DFT results

FeSi-type RuSi in P2₁3 (-1% [110] uniaxial strain) was studied in HSE06, where its calculated smallest direct gap equals 0.866 eV, its E_strain equals 1.404 meV/atom and its uniaxial tensile stress (negative in compression) equals -3.523 GPa. In the lab, unstrained RuSi (P213) shows a band gap of 0.26 eV (electrical transport).

ordered CdS₀.₂₅Se₀.₅Te₀.₂₅ in R3m (+2% (101̄0) biaxial strain, out-of-plane dimension fixed) was studied in MACE-MPA-0 (machine-learned potential), where its softest optical mode frequency at q = 0 (negative if unstable) equals 27.64 cm⁻¹.

Within r2SCAN+SOC, ThNa₂P₂ in P3̄m1 is found to have a calculated Eg of 1.72 eV.

La₃NAs₂ in Immm was studied in HSE06, where its volume per atom equals 25.6 Å³ per atom.

geikielite (TiMgO₃) in R3̄ (-3.6% [11̄00] uniaxial strain) was studied in WC, where its volume per atom equals 10.1 Å³ per atom. Experimentally, unstrained TiMgO3 (R-3) has a volume of 10.26 Å³/atom (diffraction).

HgZnCuBS₄ in I4̄ was studied in BEEF-vdW, where its volume per atom equals 18.6 Å³ per atom.

TaSc₃Lu₃O₁₂ in R3 was studied in MACE-MPA-0 (machine-learned potential), where its aggregate shear-wave velocity VS equals 3.071 km/s and its θD^el equals 442.2 K.

Within r2SCAN+rVV10, chalcopyrite CdSiAs₂ in I4̄2d is found to have a volume per atom of 23.7 Å³ per atom.

Within r2SCAN+D3(BJ), AlRhBr₆ in C2 (in the RhAlCl₆ lattice) (remark: without LO-TO splitting) is found to have a maximum zone-center phonon frequency (no LO-TO splitting) of 353 cm⁻¹.

SnInPdBa in R3m was studied in r²SCAN, where its phonon resistivity ρph perpendicular to c at T = 300 K equals 30.21 μΩ·cm, its c-axis resistivity due to electron-phonon scattering at 300 K equals 65.97 μΩ·cm, its electron-phonon mass enhancement parameter λ equals 0.546 and its electronic mean free path at T = 300 K equals 6.401 nm.

VWRhPd in Pmmm was studied in r²SCAN, where its formation enthalpy equals -0.15 eV atom⁻¹.

Within PBEsol, Ruddlesden–Popper Ti₂Sr₃O₇ in I4/mmm is found to have a second-order elastic constant C33 of 272.0 GPa, a second-order elastic constant C44 of 79.40 GPa, a Poisson's ratio (Hill) of 0.253, a polycrystalline P-wave velocity of 7.308 km/s, an aggregate shear-wave velocity VS of 4.201 km/s and a θD^el of 594.3 K.

Within HISS, A15 V₃Sb is found to have a softest optical mode frequency at q = 0 (negative if unstable) of 100.7 cm⁻¹.

VNbC2 in P-6m2 was studied in rMS-RPBEl, where its formation enthalpy equals -0.33 eV atom⁻¹.

Mg3ZnSeTe3 in Cm (+1.5% biaxial strain in the (100) plane) was studied in PBEsol, where its volume per atom equals 30.7 Å³ per atom.

Within PBEsol, AlB2P2As in Imm2 (at 5 GPa) is found to have a volume per atom of 14.3 Å³ per atom.